Simulation summary

Calculations on ordered Pt2Ge1.5Si1.5 in No. 187 (uniaxial strain ∥ [11-20]: +1%) with DFT (r2SCAN) yield a DOS within ~0.2 eV of E_F of 0.319 states/eV per atom, a strain-induced change in total energy of 0.361 meV per atom and an axial stress under uniaxial loading (tensile positive) of 0.806 GPa.

With PW91, we obtain for Ag2NiSn intermetallic in No. 216 (fixed Cu2NiSn cell) a DOS within ~0.2 eV of E_F of 0.318 states/eV per atom, a mean Fermi speed of 10.13 10⁵ m/s and a maximum spin magnetic moment on a single atom of 0.000 μ_B.

With DFT (LDA), we obtain for Al2SbI in P-6m2 (on the lattice of Ga2SbI) a DOS within ~0.2 eV of E_F of 0.480 states/eV per atom.

With LAK, we obtain for titanium silicide (TiSi) in No. 65 a DOS within ~0.2 eV of E_F of 0.534 states/eV per atom and a mean Fermi speed of 4.883 10⁵ m/s.

With MS2, we obtain for Si3C in No. 11 (fixed Ge3C cell) a DOS within ~0.2 eV of E_F of 0.137 states/eV per atom.

Calculations on silver indium selenide (AgInSe2) in No. 129 (biaxially strained by -1.5% in the (001) plane) with RPBE yield a DOS within ~0.2 eV of E_F of 0.262 states/eV per atom.

Calculations on TiVGe2Si2 in No. 5 with DFT (r2SCAN) yield a DOS within ~0.2 eV of E_F of 0.340 states/eV per atom.

With LAK, we obtain for bismuth ruthenium aluminum oxide (BiRuAl2O6) in No. 146 a DOS within ~0.2 eV of E_F of 0.403 states/eV per atom, a spin polarization near the Fermi level of -100 % and a maximum spin magnetic moment on a single atom of 0.804 μ_B.

With DFT-PBE, we obtain for Ti2CN in P4/mmm a DOS within ~0.2 eV of E_F of 0.319 states/eV per atom, a mean Fermi speed of 5.933 10⁵ m/s, a polycrystalline shear modulus in the Voigt-Reuss-Hill approximation of 199.6 GPa, an isotropic Young's modulus in the Voigt–Reuss–Hill (VRH) scheme of 479.0 GPa, a single-crystal elastic constant C11 of 526.3 GPa and a single-crystal elastic constant C12 of 147.4 GPa. Experimentally, Ti2CN (alloy, Fm-3m) has a Young's modulus of 430 GPa (sound velocity).

With PW91, we obtain for L12 Pt3Fe (remark: not the ground state) a DOS within ~0.2 eV of E_F of 1.098 states/eV per atom, a mean Fermi speed of 3.056 10⁵ m/s, a spin polarization near the Fermi level of -34.71 % and a maximum spin magnetic moment on a single atom of 3.251 μ_B. Experimentally, it has an ordered moment of 3.3 μB (for Fe).

Calculations on PbGeNAs in No. 156 (fixed PbTiNAs cell) with DFT-PBE yield a DOS within ~0.2 eV of E_F of 0.341 states/eV per atom and a mean Fermi speed of 8.488 10⁵ m/s.

Calculations on copper oxide (CuO) in No. 131 ((001)-plane biaxial strain: -4.5%, cell clamped out of plane) with DFT-PBE yield a DOS within ~0.2 eV of E_F of 0.579 states/eV per atom and a mean Fermi speed of 2.872 10⁵ m/s.

With DFT-PBE, we obtain for MnFeNi2 intermetallic in No. 12 (uniaxial strain ∥ [100]: -1%) (remark: not the ground state) a DOS within ~0.2 eV of E_F of 1.525 states/eV per atom, a mean Fermi speed of 2.159 10⁵ m/s, a spin polarization near the Fermi level of 7.09 %, a maximum spin magnetic moment on a single atom of 2.128 μ_B, a strain-induced change in total energy of 1.235 meV per atom and an axial stress under uniaxial loading (tensile positive) of -3.169 GPa.

Calculations on ordered PbSn0.5Ge0.5 in No. 115 (uniaxial strain ∥ [110]: -2%) with DFT-PBEsol yield a DOS within ~0.2 eV of E_F of 0.201 states/eV per atom, a mean Fermi speed of 6.905 10⁵ m/s, a strain-induced change in total energy of 0.959 meV per atom and an axial stress under uniaxial loading (tensile positive) of -0.477 GPa.

With DFT-PBE, we obtain for Ta in No. 229 a DOS within ~0.2 eV of E_F of 1.347 states/eV per atom, a mean Fermi speed of 5.900 10⁵ m/s, an unscreened plasma energy averaged over polarisation directions of 8.745 eV and an orientation-averaged ρλ product of 4.279 10⁻¹⁶ Ω m². Experimentally, Ta (Im-3m) has a plasma energy of 7.2 eV (295 K, Drude fit).

Calculations on ZrTi in Pm-3m (at 15 GPa) with DFT-PBEsol yield a DOS within ~0.2 eV of E_F of 1.677 states/eV per atom and a mean Fermi speed of 3.733 10⁵ m/s.